Calculated properties

Task: estimate the LDA result for NbCo2NiSi5 (#156).
Answer: calculated Eg 0.0 eV

Q: What does r²SCAN+D3(BJ)-ATM give for C7H4BrNS (#4) (remark: doubtful)?
A: The harmonic average of the effective mass of holes over crystal directions is 4.192 m₀.

Task: estimate the r²SCAN+D3(BJ) result for C4H4O2 (#4).
Answer: atomic volume 10 Å³ per atom
Experiment gives it a volume of 10.86 Å³/atom (298 K, diffraction).

Task: estimate the SevenNet-l3i5 (machine-learned potential) result for Sn8Pb (#139) (remark: without LO-TO splitting).
Answer: highest-frequency Γ mode without LO–TO splitting 86 cm^-1

Q: What does PET-OMAD-S (machine-learned potential) give for Ti5Mg3 (#65)?
A: The formation energy per atom is 0.2 eV/atom.

Task: estimate the EAM (force field) result for Cu5Co3PtNi (#99).
Answer: Hill shear modulus 59.57 GPa, Hill-averaged Young's modulus 158.1 GPa, C11 255.9 GPa, C12 74.28 GPa, C13 128.9 GPa and C33 194.3 GPa

Task: estimate the RPA@r²SCAN result for VPO5 (#129) (P4/n starting geometry).
Answer: formation energy per atom -2.3 eV/atom
In experiments on VPO5 (phase not stated), the formation enthalpy is -1658.5 kJ/mol (298 K).

Q: What does PBEsol give for Mo3As (#223)?
A: The formation energy per atom is -0.1 eV/atom.

Q: What does LDA give for V4MnIr5 (#123) (remark: doubtful: it includes the strain energy of another functional's geometry)?
A: The formation energy per atom is -0.4 eV/atom.

Q: What does r²SCAN give for MgHg4S2Se3 (#160) ((0001) plane strained biaxially by -1.5%)?
A: The cell parameter a is 4.203 Å, the unit-cell parameter c is 53.03 Å, the density ρ is 6.924 g/cc, the avg. NN distance rNN is 2.576 Å, the shortest center-to-vertex distance in the S coordination polyhedron is 2.510 Å and the longest S–neighbour distance in the first coordination sphere is 2.575 Å.

Task: estimate the PET-OMat-S (machine-learned potential) result for Pb2RuTaO6 (#123) ((110) plane strained biaxially by +1%).
Answer: E_strain 1.984 meV atom⁻¹ and mean in-plane stress σ∥ (positive = tensile) 2.409 GPa

Q: What does r²SCAN give for Zr2CrWTa4C8 (P-1)?
A: The cell parameter a is 5.495 Å, the b-axis lattice constant is 6.336 Å, the unit-cell parameter c is 6.336 Å, the density ρ is 11.40 g/cc, the avg. NN distance rNN is 2.192 Å and the shortest center-to-vertex distance in the Ta coordination polyhedron is 2.156 Å.